DFT results

layered LiVO₂
functional: revPBE+D3
calculated E_g: 0.00 eV

cubic spinel cadmium indium oxide
functional: optB88-vdW
calculated E_g: 0.96 eV

zinc monoarsenide [No. 61], using the r²SCAN-relaxed structure
functional: G0W0@HSE06
calculated E_g: 0.97 eV
experiment: band gap = 0.9 eV (diffuse reflectance)

bismuth tetrathiophosphate [No. 73]
functional: r²SCAN+D4
calculated E_g: 1.82 eV